Calculations on Ga3AlAs4 (P3m1, #156) with GFN1-xTB (tight binding) yield an average volume per atom of 23.4 Å³/atom. With PET-OMAD-S (machine-learned potential), we obtain for WSe3 (P4/mbm, #127) an average volume per atom of 35.0 Å³/atom. Measurements on Na3OCl (Pm-3m) find a volume of 18.18 Å³/atom (diffraction). With PET-OMAD-S (machine-learned potential), we obtain for Na3OCl (Pm-3m) an average volume per atom of 18.1 Å³/atom. Calculations on Li2TiWO6 (P4/m, #83) with DFT-PBEsol yield an average volume per atom of 10.5 Å³/atom. With MACE-MPA-0 (machine-learned potential), we obtain for In2TeS (Ama2) an average volume per atom of 31.1 Å³/atom. As measured, unstrained WC (P-6m2) has a volume of 10.38 Å³/atom (diffraction). Calculations on hexagonal WC ((0001) in-plane biaxial strain of -4.5%) with PET-OMat-S (machine-learned potential) yield an average volume per atom of 9.8 Å³/atom. Calculations on SrPbSn2O6 (Amm2) (-1.5% uniaxial strain along [010]) with MACE-MPA-0 (machine-learned potential) yield an average volume per atom of 13.8 Å³/atom. With PBE+D3(BJ), we obtain for TaMoS4 (P-6m2, #187) an average volume per atom of 18.0 Å³/atom.